First-principles data

When CdZnSe2 (Pmc21) is calculated with DFT (LDA), the computed band gap is 0.70 eV. Experimentally, CdZnSe2 (alloy, F-43m) has a band gap of 2.1 eV (experimental value quoted from Adachi's 2009 compilation).
When cubic Pd (Fm-3m) is calculated with LAK (remark: doubtful), the density of states within about 0.4 eV of the Fermi level is 1.635 states/eV per atom.